Relaxed structures from a DFT study of Pd on Mo's site in MoS2 (R3m)

They can include metastable forms and reference structures, such as a clean host or a free molecule. Learned potentials proposed many of the starting structures, and made any amorphous part.

A periodic cell (Mo31PdS64, charge +1, atomic moments summing to 0.9 μB), relaxed in r2SCAN+rVV10:
96
Lattice="-12.7017 0 0 -6.3508 -11 0 -6.3508 -3.6667 12.3898" pbc="T T T"
Mo -7.915 -8.204 0.007
Mo -4.796 -8.199 0.004
Mo -6.35 -5.476 0.001
Mo -3.169 -5.487 -0.001
S -15.897 -9.172 1.544
S -9.515 -9.163 1.549
S -12.699 -3.663 1.539
S -12.706 -9.156 1.553
S -6.352 -9.056 1.587
S -14.289 -6.418 1.558
S -11.118 -6.416 1.557
S -7.945 -6.38 1.561
S -4.755 -6.381 1.562
S -9.501 -3.68 1.563
S -6.349 -3.656 1.564
S -3.197 -3.675 1.569
S -11.031 -0.962 1.562
S -1.657 -0.95 1.564
S -7.916 -0.921 1.555
S -4.784 -0.919 1.557
S -19.052 -10.996 4.64
S -15.875 -10.999 4.643
S -12.701 -10.998 4.64
S -9.526 -10.998 4.642
S -17.463 -8.245 4.641
S -14.29 -8.247 4.641
S -11.112 -8.246 4.641
S -7.938 -8.245 4.641
S -15.877 -5.496 4.643
S -12.701 -5.494 4.641
S -9.525 -5.496 4.643
S -6.35 -5.497 4.643
S -14.29 -2.746 4.642
S -11.112 -2.746 4.642
S -7.938 -2.747 4.644
S -4.763 -2.746 4.644
Mo -19.053 -12.829 6.195
Mo -15.877 -12.831 6.197
Mo -12.702 -12.829 6.196
Mo -9.527 -12.831 6.197
Mo -17.465 -10.079 6.193
Mo -14.288 -10.08 6.193
Mo -11.115 -10.08 6.193
Mo -7.939 -10.079 6.193
Mo -15.878 -7.33 6.195
Mo -12.702 -7.329 6.193
Mo -9.525 -7.33 6.195
Mo -6.351 -7.331 6.194
Mo -14.29 -4.579 6.196
Mo -11.114 -4.58 6.196
Mo -7.938 -4.58 6.196
Mo -4.764 -4.58 6.196
S -19.052 -10.996 7.747
S -15.877 -10.996 7.749
S -12.701 -10.996 7.749
S -9.526 -10.996 7.749
S -17.465 -8.248 7.749
S -14.288 -8.247 7.747
S -11.114 -8.247 7.747
S -7.938 -8.248 7.749
S -12.701 -5.497 7.749
S -6.351 -5.499 7.75
S -15.876 -5.497 7.75
S -9.526 -5.497 7.75
S -14.289 -2.747 7.75
S -11.114 -2.747 7.75
S -7.937 -2.746 7.751
S -4.764 -2.746 7.751
S -22.251 -12.831 10.842
S -19.055 -12.819 10.832
S -15.86 -12.827 10.843
S -12.702 -12.744 10.827
S -20.641 -10.084 10.83
S -17.467 -10.083 10.831
S -14.291 -10.056 10.835
S -11.109 -10.052 10.834
S -15.846 -7.353 10.818
S -19.052 -7.336 10.84
S -12.698 -7.327 10.824
S -9.551 -7.347 10.817
S -17.375 -4.636 10.8
S -14.264 -4.588 10.824
S -11.133 -4.586 10.826
S -8.017 -4.625 10.808
Mo -19.052 -14.654 12.385
Mo -15.923 -14.661 12.386
Mo -20.653 -11.912 12.387
Mo -17.461 -11.911 12.388
Mo -19.055 -9.171 12.387
Mo -15.88 -9.16 12.388
Mo -17.401 -6.444 12.379
Mo -14.277 -6.42 12.385
Mo -11.122 -6.419 12.387
Mo -8.001 -6.44 12.383
Pd -19.044 -4.134 12.366
Mo -15.832 -3.673 12.381

A periodic cell (Mo15PdS32, charge -1, atomic moments summing to 0.9 μB), relaxed in r2SCAN+rVV10 with forces of up to 0.10 eV/Å left:
48
Lattice="6.3508 -3.6667 -6.1949 0 7.3333 -6.1949 6.3508 3.6667 6.1949" pbc="T T T"
S 6.326 3.653 -7.769
S 4.753 6.398 -7.753
S 6.317 -1.802 -7.665
S 7.922 0.922 -7.747
S 1.559 6.376 -7.656
Mo 7.914 -0.838 -6.151
Mo 6.337 1.84 -6.196
Mo 9.512 1.832 -6.209
Mo 4.76 4.569 -6.198
Mo 7.921 4.568 -6.232
Mo 3.225 7.263 -6.153
Mo 6.339 7.322 -6.199
S 11.178 6.44 -4.793
S 9.529 3.678 -4.681
S 7.96 6.399 -4.679
S 6.326 -1.66 -4.551
S 4.746 0.943 -4.619
S 7.943 0.983 -4.618
S 3.179 3.637 -4.626
S 6.356 3.67 -4.649
S 1.697 6.309 -4.555
S 4.811 6.387 -4.616
S 4.643 10.001 -1.685
S 7.895 -0.931 -1.591
S 6.321 1.82 -1.559
S 9.519 1.84 -1.575
S 4.744 4.551 -1.56
S 7.929 4.566 -1.561
S 11.103 4.599 -1.574
S 3.143 7.294 -1.594
S 6.354 7.296 -1.581
S 9.524 7.316 -1.572
S 3.133 1.809 -1.506
Mo 9.506 -0.031 -0.085
Mo 4.746 8.216 -0.081
Mo 4.75 2.73 0.009
Mo 7.918 2.728 -0.015
Mo 11.051 2.823 0.012
Mo 6.33 5.473 -0.016
Mo 9.523 5.496 -0.002
Mo 7.947 8.142 0.007
Pd 0.479 0.285 0.173
S 9.508 1.79 1.52
S 4.75 4.57 1.549
S 7.92 4.56 1.545
S 6.304 7.311 1.524
S 3.167 1.83 1.57
S 6.349 1.819 1.556

A periodic cell (Mo15PdS32, charge +2), relaxed in HSE06 with forces of up to 0.16 eV/Å left:
48
Lattice="6.3508 -3.6667 -6.1949 0 7.3333 -6.1949 6.3508 3.6667 6.1949" pbc="T T T"
S 6.378 -1.674 -7.836
S 1.739 6.357 -7.842
S 4.759 0.94 -7.742
S 3.189 3.656 -7.739
S 6.365 3.676 -7.74
S 9.534 3.686 -7.682
S 7.947 6.408 -7.698
S 11.098 6.418 -7.593
Mo 4.789 -0.874 -6.21
Mo 3.178 1.836 -6.2
Mo 6.36 1.849 -6.207
Mo 1.637 4.59 -6.206
Mo 4.781 4.588 -6.206
Mo 7.916 4.573 -6.161
Mo 11.054 4.595 -6.079
Mo 9.489 7.281 -6.1
S 6.368 -1.821 -4.751
S 4.774 0.932 -4.671
S 7.947 0.915 -4.672
S 3.194 3.672 -4.669
S 1.608 6.43 -4.746
S 4.763 6.422 -4.664
S 9.469 3.607 -4.612
S 6.328 3.657 -4.645
S 7.865 6.401 -4.609
S 10.873 6.274 -4.444
S 4.836 -0.924 -1.575
S 3.225 1.867 -1.579
S 1.618 4.654 -1.568
S 6.391 1.844 -1.539
S 9.549 1.792 -1.492
S 4.794 4.609 -1.535
S 7.936 4.585 -1.524
S 6.32 7.38 -1.482
Pd 0.34 0.178 -0.223
Mo 3.245 -0.015 -0.068
Mo 1.61 2.811 -0.063
Mo 6.354 0.011 0.003
Mo 7.961 2.748 0.017
Mo 4.793 2.763 -0.016
Mo 3.192 5.496 0.008
Mo 6.362 5.52 0.021
S 3.182 1.836 1.48
S 6.356 1.846 1.543
S 4.783 4.577 1.546
S 7.953 4.59 1.549
S 9.561 1.837 1.561
S 6.374 7.358 1.568

A periodic cell (Mo15PdS32, charge +1, net moment 1 μB), relaxed in HSE06 with forces of up to 0.14 eV/Å left:
48
Lattice="6.3508 -3.6667 -6.1949 0 7.3333 -6.1949 6.3508 3.6667 6.1949" pbc="T T T"
S 6.384 -1.603 -7.846
S 7.976 1.015 -7.764
S 3.19 3.656 -7.75
S 1.698 6.365 -7.81
S 4.762 0.962 -7.744
S 6.366 3.689 -7.739
S 9.536 3.686 -7.7
S 7.963 6.41 -7.696
S 11.15 6.425 -7.571
Mo 4.794 -0.844 -6.212
Mo 3.184 1.842 -6.2
Mo 6.363 1.863 -6.207
Mo 4.774 4.591 -6.207
Mo 7.928 4.58 -6.167
Mo 11.085 4.544 -6.103
Mo 9.517 7.257 -6.095
S 1.573 6.424 -4.765
S 6.382 -1.737 -4.731
S 7.956 0.949 -4.667
S 4.776 0.954 -4.668
S 3.194 3.672 -4.66
S 6.334 3.671 -4.651
S 4.762 6.42 -4.665
S 9.484 3.619 -4.61
S 7.876 6.398 -4.614
S 10.917 6.287 -4.482
S 4.826 -0.921 -1.567
S 3.219 1.863 -1.569
S 6.394 1.838 -1.538
S 9.573 1.789 -1.487
S 4.791 4.594 -1.534
S 7.946 4.565 -1.524
S 6.33 7.334 -1.501
Pd 0.394 0.309 -0.197
Mo 3.237 -0.027 -0.057
Mo 1.615 2.853 -0.059
Mo 6.358 0.009 0.003
Mo 7.966 2.734 0.019
Mo 4.796 2.754 -0.013
Mo 3.197 5.508 0.007
Mo 6.366 5.49 0.018
Mo 7.969 8.197 -0.018
S 3.177 1.837 1.483
S 6.361 1.838 1.546
S 4.78 4.568 1.546
S 7.962 4.573 1.548
S 9.585 1.836 1.558
S 6.386 7.324 1.56

A periodic cell (Mo15PdS32, net moment 2 μB), relaxed in HSE06:
48
Lattice="6.3508 -3.6667 -6.1949 0 7.3333 -6.1949 6.3508 3.6667 6.1949" pbc="T T T"
S 4.756 0.949 -7.75
S 3.197 3.645 -7.752
S 4.791 6.4 -7.752
S 11.025 6.365 -7.756
S 6.33 -1.73 -7.731
S 7.941 0.957 -7.744
S 9.501 3.65 -7.737
S 6.346 3.666 -7.743
S 1.655 6.351 -7.735
S 7.915 6.405 -7.736
Mo 4.721 -0.838 -6.197
Mo 7.921 -0.835 -6.197
Mo 3.177 1.834 -6.2
Mo 6.347 1.848 -6.198
Mo 1.635 4.507 -6.199
Mo 4.772 4.578 -6.2
Mo 7.921 4.573 -6.198
Mo 11.063 4.566 -6.199
Mo 3.238 7.275 -6.2
Mo 6.338 7.328 -6.197
Mo 9.486 7.303 -6.197
S 6.33 -1.728 -4.662
S 6.346 3.667 -4.655
S 9.502 3.651 -4.657
S 1.66 6.348 -4.662
S 7.914 6.403 -4.658
S 4.756 0.95 -4.645
S 7.942 0.958 -4.648
S 3.199 3.644 -4.645
S 4.79 6.398 -4.643
S 11.025 6.364 -4.637
S 3.162 1.831 -1.523
S 6.344 1.83 -1.539
S 9.521 1.82 -1.526
S 4.761 4.575 -1.538
S 7.931 4.579 -1.535
S 6.331 7.337 -1.526
Pd 0.457 0.258 -0.001
Mo 4.761 2.744 -0.002
Mo 7.928 2.743 -0.001
Mo 3.173 5.499 -0.002
Mo 6.342 5.493 -0.002
S 3.162 1.828 1.517
S 6.343 1.829 1.537
S 9.521 1.82 1.524
S 4.762 4.573 1.538
S 7.933 4.58 1.531
S 6.332 7.338 1.52

A periodic cell (Mo15PdS32, charge -1, net moment 1 μB), relaxed in HSE06:
48
Lattice="6.3508 -3.6667 -6.1949 0 7.3333 -6.1949 6.3508 3.6667 6.1949" pbc="T T T"
S 6.356 -1.641 -7.86
S 4.753 0.983 -7.774
S 3.19 3.684 -7.728
S 6.351 3.691 -7.746
S 9.511 3.681 -7.733
S 1.621 6.447 -7.615
S 11.072 6.43 -7.627
Mo 3.186 1.85 -6.206
Mo 6.354 1.857 -6.227
Mo 9.521 1.853 -6.208
Mo 4.783 4.59 -6.193
Mo 7.922 4.588 -6.194
Mo 1.675 4.574 -6.146
Mo 11.026 4.567 -6.148
S 6.364 -1.891 -4.836
S 4.781 0.909 -4.697
S 7.931 0.916 -4.693
S 6.352 3.66 -4.661
S 3.237 3.635 -4.631
S 9.465 3.632 -4.631
S 10.933 6.343 -4.57
S 1.759 6.361 -4.577
S 4.821 6.418 -4.63
S 7.884 6.414 -4.631
S 4.798 -0.921 -1.559
S 7.909 -0.924 -1.56
S 3.199 1.842 -1.563
S 9.522 1.839 -1.563
S 1.605 4.651 -1.584
S 6.357 1.843 -1.548
S 4.779 4.616 -1.543
S 7.929 4.612 -1.542
S 6.354 7.388 -1.48
Mo 1.603 2.809 -0.089
Mo 11.13 2.799 -0.096
Mo 3.296 0.024 0.015
Mo 6.356 -0.005 -0.01
Mo 9.418 0.012 0.015
Mo 4.772 2.775 -0.022
Mo 7.945 2.77 -0.022
Mo 6.356 5.521 0.011
Pd 6.339 10.448 0.194
S 3.164 1.884 1.498
S 6.357 1.853 1.513
S 9.56 1.877 1.494
S 4.763 4.597 1.527
S 7.946 4.592 1.528
S 6.353 7.342 1.555

A periodic cell (Mo15PdS32, charge -2), relaxed in HSE06:
48
Lattice="6.3508 -3.6667 -6.1949 0 7.3333 -6.1949 6.3508 3.6667 6.1949" pbc="T T T"
S 4.771 0.961 -7.763
S 3.212 3.649 -7.763
S 4.809 6.401 -7.751
S 6.315 -1.706 -7.721
S 7.95 0.975 -7.75
S 6.361 3.676 -7.739
S 9.528 3.669 -7.728
S 1.654 6.328 -7.718
S 7.953 6.42 -7.722
S 11.093 6.394 -7.725
Mo 7.915 -0.807 -6.201
Mo 9.525 1.846 -6.195
Mo 3.217 1.855 -6.2
Mo 6.358 1.855 -6.2
Mo 4.778 4.582 -6.2
Mo 7.938 4.583 -6.195
Mo 3.251 7.259 -6.203
Mo 6.353 7.325 -6.194
S 6.316 -1.712 -4.684
S 6.359 3.675 -4.66
S 9.521 3.663 -4.657
S 1.649 6.331 -4.689
S 7.944 6.415 -4.66
S 4.773 0.962 -4.635
S 7.947 0.971 -4.645
S 3.215 3.649 -4.636
S 4.803 6.399 -4.643
S 11.076 6.383 -4.639
S 3.154 1.828 -1.52
S 6.345 1.832 -1.531
S 9.509 1.825 -1.525
S 4.763 4.573 -1.531
S 7.95 4.588 -1.522
S 6.334 7.317 -1.524
Mo 9.509 0.017 0.011
Pd 0.524 0.31 -0.014
Mo 4.756 2.74 0
Mo 7.93 2.746 0.004
Mo 11.034 2.854 -0.002
Mo 6.345 5.487 0.004
Mo 7.989 8.128 -0.003
Mo 4.758 8.217 0.007
S 3.151 1.823 1.51
S 6.341 1.831 1.536
S 9.512 1.832 1.536
S 4.759 4.568 1.537
S 7.956 4.589 1.526
S 6.341 7.318 1.529

A periodic cell (Mo15PdS32, charge -3, net moment 1 μB), relaxed in HSE06:
48
Lattice="6.3508 -3.6667 -6.1949 0 7.3333 -6.1949 6.3508 3.6667 6.1949" pbc="T T T"
S 3.216 3.639 -7.751
S 9.482 3.64 -7.751
S 4.807 6.392 -7.758
S 7.892 6.392 -7.758
S 6.349 -1.736 -7.738
S 4.766 0.939 -7.74
S 7.933 0.939 -7.74
S 6.349 3.661 -7.749
S 1.693 6.39 -7.713
S 11.005 6.39 -7.713
Mo 4.756 -0.859 -6.194
Mo 7.943 -0.859 -6.192
Mo 3.193 1.839 -6.196
Mo 6.35 1.849 -6.2
Mo 9.508 1.84 -6.196
Mo 1.683 4.524 -6.196
Mo 11.017 4.525 -6.196
Mo 4.787 4.569 -6.201
Mo 7.913 4.568 -6.201
Mo 3.299 7.321 -6.192
Mo 6.35 7.301 -6.197
Mo 9.401 7.322 -6.192
S 6.35 -1.731 -4.65
S 4.768 0.944 -4.652
S 7.931 0.945 -4.652
S 6.35 3.661 -4.655
S 1.697 6.384 -4.672
S 11.002 6.384 -4.671
S 3.222 3.638 -4.644
S 9.478 3.639 -4.644
S 4.811 6.386 -4.634
S 7.889 6.386 -4.634
S 3.16 1.835 -1.514
S 6.349 1.827 -1.526
S 9.537 1.835 -1.515
S 4.76 4.579 -1.53
S 7.937 4.579 -1.53
S 6.349 7.334 -1.512
Mo 4.761 2.75 0.004
Mo 7.938 2.75 0.004
Mo 6.35 5.494 0.003
Pd 6.35 10.358 0.003
S 3.16 1.834 1.521
S 6.35 1.824 1.533
S 9.538 1.834 1.521
S 4.76 4.583 1.537
S 7.94 4.583 1.537
S 6.349 7.336 1.511

A periodic cell (Mo15PdS32, charge +4), relaxed in HSE06:
48
Lattice="6.3508 -3.6667 -6.1949 0 7.3333 -6.1949 6.3508 3.6667 6.1949" pbc="T T T"
S 4.797 6.406 -7.757
S 7.909 6.405 -7.758
S 6.355 -1.795 -7.708
S 4.759 0.937 -7.737
S 7.949 0.936 -7.736
S 3.192 3.658 -7.739
S 6.354 3.663 -7.733
S 9.515 3.657 -7.739
S 1.635 6.408 -7.716
S 11.075 6.409 -7.716
Mo 4.753 -0.868 -6.197
Mo 7.956 -0.869 -6.195
Mo 6.355 1.835 -6.191
Mo 1.631 4.566 -6.198
Mo 4.774 4.584 -6.195
Mo 7.935 4.584 -6.196
Mo 11.078 4.566 -6.2
Mo 3.245 7.313 -6.201
Mo 9.464 7.313 -6.203
S 6.353 -1.802 -4.686
S 3.191 3.662 -4.651
S 6.355 3.667 -4.652
S 9.518 3.662 -4.652
S 1.633 6.412 -4.685
S 11.077 6.413 -4.688
S 4.759 0.933 -4.649
S 7.95 0.933 -4.648
S 4.796 6.408 -4.64
S 7.914 6.408 -4.641
S 6.353 1.845 -1.551
S 3.183 1.838 -1.538
S 9.524 1.838 -1.54
S 4.771 4.583 -1.543
S 7.935 4.584 -1.544
S 6.354 7.339 -1.537
Pd 0.007 0.001 -0.007
Mo 6.355 0.011 -0.005
Mo 4.774 2.751 -0.004
Mo 7.936 2.751 -0.005
Mo 3.19 5.498 0.002
Mo 6.354 5.505 -0.005
Mo 9.519 5.498 0.001
S 3.188 1.836 1.534
S 6.355 1.843 1.541
S 9.521 1.836 1.532
S 4.778 4.582 1.538
S 7.931 4.582 1.538
S 6.354 7.337 1.531

A periodic cell (Mo15PdS32, charge -4), relaxed in HSE06:
48
Lattice="6.3508 -3.6667 -6.1949 0 7.3333 -6.1949 6.3508 3.6667 6.1949" pbc="T T T"
S 3.222 3.641 -7.755
S 9.476 3.642 -7.755
S 4.806 6.393 -7.758
S 7.894 6.393 -7.757
S 6.349 -1.746 -7.717
S 4.772 0.939 -7.742
S 7.927 0.94 -7.741
S 6.349 3.662 -7.746
S 1.694 6.394 -7.71
S 11.004 6.394 -7.71
Mo 4.754 -0.849 -6.193
Mo 7.945 -0.848 -6.191
Mo 6.35 1.845 -6.2
Mo 3.213 1.853 -6.197
Mo 9.487 1.853 -6.197
Mo 1.686 4.491 -6.197
Mo 11.014 4.492 -6.197
Mo 4.785 4.573 -6.201
Mo 7.915 4.573 -6.201
Mo 3.306 7.328 -6.192
Mo 6.35 7.292 -6.196
Mo 9.395 7.328 -6.192
S 6.35 -1.738 -4.667
S 4.773 0.946 -4.65
S 7.926 0.948 -4.65
S 6.35 3.663 -4.658
S 1.696 6.389 -4.678
S 11.003 6.389 -4.677
S 3.227 3.64 -4.64
S 9.473 3.641 -4.64
S 4.809 6.387 -4.634
S 7.891 6.387 -4.634
S 3.158 1.839 -1.51
S 6.349 1.829 -1.518
S 9.539 1.838 -1.511
S 4.751 4.586 -1.525
S 7.947 4.586 -1.525
S 6.348 7.328 -1.511
Mo 4.753 2.754 0.005
Mo 7.946 2.755 0.004
Mo 6.349 5.494 0.003
Pd 6.35 10.309 0
S 3.158 1.836 1.517
S 6.35 1.827 1.527
S 9.541 1.837 1.517
S 4.749 4.59 1.532
S 7.95 4.59 1.531
S 6.349 7.33 1.509

A periodic cell (Mo15PdS32, charge +3, net moment 1 μB), relaxed in HSE06 with forces of up to 0.18 eV/Å left:
48
Lattice="6.3508 -3.6667 -6.1949 0 7.3333 -6.1949 6.3508 3.6667 6.1949" pbc="T T T"
S 1.672 6.378 -7.768
S 11.037 6.38 -7.767
S 6.353 -1.784 -7.669
S 4.761 0.94 -7.724
S 7.946 0.94 -7.725
S 3.199 3.648 -7.743
S 9.509 3.648 -7.744
S 6.353 3.665 -7.737
Mo 4.769 -0.86 -6.172
Mo 7.94 -0.861 -6.174
Mo 3.169 1.835 -6.189
Mo 6.355 1.849 -6.186
Mo 1.628 4.574 -6.216
Mo 4.777 4.584 -6.2
Mo 7.932 4.584 -6.201
Mo 11.081 4.574 -6.218
Mo 3.224 7.308 -6.202
Mo 9.484 7.308 -6.2
S 3.185 3.67 -4.659
S 6.354 3.678 -4.653
S 9.524 3.67 -4.66
S 1.636 6.416 -4.693
S 4.794 6.41 -4.65
S 7.913 6.409 -4.65
S 11.073 6.416 -4.693
S 6.355 -1.689 -4.595
S 4.757 0.958 -4.639
S 7.953 0.957 -4.64
S 4.795 -0.922 -1.558
S 7.913 -0.922 -1.557
S 3.165 1.843 -1.525
S 6.354 1.848 -1.545
S 9.543 1.843 -1.523
S 4.769 4.579 -1.538
S 7.939 4.579 -1.537
S 6.354 7.327 -1.548
Pd 6.358 10.808 -0.09
Mo 6.355 0.015 -0.007
Mo 4.77 2.75 0.002
Mo 7.94 2.75 0.004
Mo 3.189 5.502 0.004
Mo 6.355 5.503 -0.005
S 3.177 1.833 1.536
S 6.354 1.84 1.544
S 9.532 1.832 1.539
S 4.778 4.584 1.541
S 7.93 4.585 1.542
S 6.354 7.346 1.517

A periodic cell (Mo15PdS32, charge -2, net moment 2 μB), relaxed in HSE06 with forces of up to 0.15 eV/Å left:
48
Lattice="6.3508 -3.6667 -6.1949 0 7.3333 -6.1949 6.3508 3.6667 6.1949" pbc="T T T"
S 6.355 -1.658 -7.822
S 4.76 0.984 -7.769
S 7.947 0.984 -7.77
S 6.353 3.693 -7.753
S 3.201 3.678 -7.742
S 9.505 3.678 -7.742
S 1.634 6.429 -7.647
S 11.072 6.427 -7.649
Mo 4.773 -0.84 -6.255
Mo 7.94 -0.84 -6.254
Mo 3.195 1.858 -6.207
Mo 6.354 1.867 -6.222
Mo 9.513 1.858 -6.207
Mo 1.678 4.535 -6.16
Mo 11.03 4.534 -6.16
Mo 4.785 4.591 -6.199
Mo 7.923 4.591 -6.199
S 6.356 -1.822 -4.803
S 4.78 0.941 -4.681
S 7.929 0.941 -4.681
S 6.354 3.672 -4.661
S 3.24 3.641 -4.633
S 9.468 3.641 -4.634
S 1.747 6.358 -4.59
S 4.815 6.413 -4.64
S 7.893 6.413 -4.64
S 10.959 6.355 -4.589
S 4.796 -0.92 -1.558
S 7.912 -0.921 -1.558
S 3.178 1.841 -1.543
S 6.354 1.846 -1.54
S 9.532 1.84 -1.542
S 4.769 4.609 -1.54
S 7.939 4.608 -1.54
S 6.354 7.364 -1.49
Mo 3.288 0.019 0.01
Mo 6.355 -0.004 -0.01
Mo 9.422 0.015 0.01
Mo 4.763 2.773 -0.014
Mo 7.947 2.772 -0.014
Mo 6.354 5.508 0.006
Pd 6.353 10.409 0.143
S 3.155 1.87 1.502
S 6.355 1.85 1.514
S 9.556 1.868 1.501
S 4.757 4.597 1.528
S 7.952 4.596 1.529
S 6.354 7.333 1.538

A periodic cell (Mo15PdS32), relaxed in HSE06 with forces of up to 0.15 eV/Å left:
48
Lattice="6.3508 -3.6667 -6.1949 0 7.3333 -6.1949 6.3508 3.6667 6.1949" pbc="T T T"
S 6.376 -1.612 -7.797
S 7.962 1.006 -7.753
S 4.757 0.966 -7.74
S 6.346 3.684 -7.74
S 9.526 3.663 -7.728
S 1.628 6.383 -7.738
S 4.796 6.406 -7.749
S 7.933 6.402 -7.72
S 11.095 6.381 -7.671
Mo 4.779 -0.836 -6.202
Mo 7.949 -0.792 -6.216
Mo 3.178 1.841 -6.198
Mo 6.355 1.869 -6.201
Mo 4.763 4.587 -6.2
Mo 7.926 4.575 -6.188
Mo 9.535 7.237 -6.163
Mo 3.229 7.277 -6.21
S 6.377 -1.654 -4.659
S 4.762 0.964 -4.659
S 7.956 0.984 -4.653
S 3.168 3.664 -4.655
S 6.338 3.678 -4.654
S 1.58 6.403 -4.714
S 9.511 3.643 -4.641
S 11.015 6.326 -4.605
S 4.777 6.405 -4.649
S 7.906 6.393 -4.643
S 3.188 1.842 -1.532
S 6.372 1.827 -1.54
S 9.577 1.803 -1.506
S 4.775 4.568 -1.534
S 7.947 4.55 -1.53
S 6.336 7.288 -1.533
S 9.516 7.325 -1.548
Pd 0.446 0.369 -0.064
Mo 6.348 0.002 0.002
Mo 4.787 2.739 -0.002
Mo 7.956 2.718 0.007
Mo 3.186 5.513 0.001
Mo 6.357 5.469 0.006
Mo 4.766 8.189 0.026
Mo 7.915 8.167 -0.006
S 3.172 1.835 1.508
S 6.363 1.826 1.547
S 9.582 1.818 1.529
S 4.771 4.561 1.542
S 7.953 4.553 1.539
S 6.354 7.286 1.546

A periodic cell (Mo15PdS32, charge +2, net moment 2 μB), relaxed in HSE06 with forces of up to 0.12 eV/Å left:
48
Lattice="6.3508 -3.6667 -6.1949 0 7.3333 -6.1949 6.3508 3.6667 6.1949" pbc="T T T"
S 6.371 -1.654 -7.791
S 4.768 0.959 -7.737
S 7.967 0.981 -7.744
S 3.192 3.658 -7.744
S 6.361 3.685 -7.733
S 9.53 3.666 -7.732
S 1.623 6.392 -7.735
S 4.791 6.414 -7.746
S 7.937 6.407 -7.733
S 11.136 6.414 -7.641
Mo 4.781 -0.853 -6.202
Mo 7.957 -0.837 -6.217
Mo 3.178 1.836 -6.197
Mo 6.363 1.863 -6.197
Mo 4.77 4.592 -6.196
Mo 7.945 4.588 -6.186
Mo 3.216 7.308 -6.208
Mo 9.499 7.296 -6.181
S 6.364 -1.712 -4.678
S 4.77 0.953 -4.66
S 7.96 0.955 -4.656
S 3.191 3.662 -4.651
S 6.354 3.68 -4.651
S 1.572 6.404 -4.707
S 9.514 3.648 -4.631
S 11.047 6.348 -4.617
S 4.771 6.414 -4.647
S 7.925 6.405 -4.634
S 3.191 1.839 -1.543
S 6.37 1.832 -1.539
S 9.554 1.816 -1.528
S 4.78 4.571 -1.538
S 7.95 4.564 -1.537
S 6.35 7.304 -1.525
Pd 0.225 0.259 -0.083
Mo 6.358 0.004 0.005
Mo 4.779 2.743 -0.003
Mo 7.957 2.738 0.002
Mo 3.199 5.507 0.005
Mo 6.365 5.474 0.004
Mo 4.748 8.189 0.028
Mo 7.961 8.192 -0.005
S 3.176 1.835 1.519
S 6.364 1.834 1.542
S 9.56 1.825 1.535
S 4.778 4.563 1.543
S 7.955 4.564 1.542
S 6.366 7.298 1.542

A periodic cell (Mo15PdS32, charge -1, net moment 3 μB), relaxed in HSE06 with forces of up to 0.20 eV/Å left:
48
Lattice="6.3508 -3.6667 -6.1949 0 7.3333 -6.1949 6.3508 3.6667 6.1949" pbc="T T T"
S 6.354 -1.629 -7.855
S 4.755 0.993 -7.769
S 7.952 0.994 -7.77
S 3.189 3.683 -7.737
S 6.354 3.695 -7.75
S 9.518 3.683 -7.738
S 1.623 6.431 -7.654
S 4.795 6.41 -7.749
S 7.913 6.41 -7.749
S 11.084 6.431 -7.655
Mo 4.782 -0.831 -6.262
Mo 7.928 -0.83 -6.262
Mo 3.183 1.856 -6.206
Mo 6.355 1.869 -6.222
Mo 9.526 1.857 -6.207
Mo 1.653 4.538 -6.159
Mo 11.056 4.538 -6.16
Mo 4.784 4.59 -6.197
Mo 7.926 4.59 -6.197
Mo 3.264 7.315 -6.182
Mo 9.445 7.316 -6.182
S 6.356 -1.799 -4.782
S 4.776 0.944 -4.685
S 7.934 0.945 -4.685
S 6.355 3.67 -4.661
S 3.227 3.643 -4.635
S 9.482 3.644 -4.636
S 1.734 6.358 -4.584
S 4.816 6.409 -4.639
S 7.893 6.409 -4.639
S 10.973 6.357 -4.584
S 3.167 1.828 -1.54
S 6.354 1.844 -1.546
S 9.541 1.829 -1.54
S 4.771 4.597 -1.542
S 7.937 4.597 -1.542
S 6.354 7.354 -1.498
Mo 6.355 0.007 -0.007
Mo 4.764 2.762 -0.015
Mo 7.946 2.762 -0.015
Mo 6.355 5.501 0.005
Pd 6.354 10.501 0.159
S 3.142 1.86 1.494
S 6.354 1.851 1.521
S 9.567 1.859 1.495
S 4.759 4.584 1.529
S 7.949 4.584 1.529
S 6.354 7.32 1.544

A periodic cell (Mo15PdS32, charge -1, net moment 1 μB), relaxed in HSE06:
48
Lattice="6.3508 -3.6667 -6.1949 0 7.3333 -6.1949 6.3508 3.6667 6.1949" pbc="T T T"
S 6.356 -1.658 -7.833
S 4.755 0.976 -7.764
S 7.953 0.981 -7.771
S 3.195 3.679 -7.732
S 6.35 3.69 -7.747
S 9.506 3.676 -7.737
S 11.055 6.416 -7.655
S 1.638 6.433 -7.644
Mo 3.185 1.849 -6.203
Mo 6.356 1.861 -6.221
Mo 9.521 1.852 -6.206
Mo 1.675 4.573 -6.158
Mo 4.785 4.591 -6.194
Mo 7.922 4.589 -6.195
Mo 11.026 4.566 -6.161
S 6.363 -1.848 -4.794
S 4.777 0.919 -4.688
S 7.934 0.93 -4.683
S 6.352 3.666 -4.66
S 3.231 3.642 -4.635
S 9.472 3.639 -4.636
S 10.952 6.348 -4.589
S 1.74 6.366 -4.596
S 4.819 6.416 -4.631
S 7.891 6.413 -4.634
S 4.801 -0.92 -1.559
S 7.908 -0.922 -1.559
S 3.194 1.842 -1.552
S 9.525 1.841 -1.555
S 6.357 1.845 -1.544
S 4.777 4.611 -1.541
S 7.931 4.608 -1.541
S 6.354 7.379 -1.493
Mo 1.598 2.812 -0.069
Mo 11.129 2.798 -0.075
Mo 3.292 0.021 0.011
Mo 6.357 -0.002 -0.008
Mo 9.425 0.013 0.01
Mo 4.773 2.773 -0.016
Mo 7.945 2.77 -0.016
Mo 6.355 5.519 0.009
Pd 6.339 10.442 0.145
S 3.167 1.874 1.503
S 6.358 1.852 1.518
S 9.555 1.87 1.502
S 4.765 4.598 1.53
S 7.943 4.594 1.532
S 6.353 7.346 1.548
